Crystal, Symmetry, Method, ΔHf [eV/atom], experiment
rock-salt BaO, Fm-3m, r2SCAN+rVV10, -2.83, "formation enthalpy -558.1 kJ/mol (cubic, 293 K)"
L12 YPt3, -, r²SCAN, -1.06, formation enthalpy -347.6 kJ/mol (direct synthesis calorimetry)